{"formula": "2H-TaS₂", "sg": "P6₃/mmc, No. 194", "case": "freestanding sheet, 5-layer-thick film", "xc": "LDA", "workfunction [eV]": 6.2, "experimental value": "TaS2 (P63/mmc): work function = 5.6 eV"}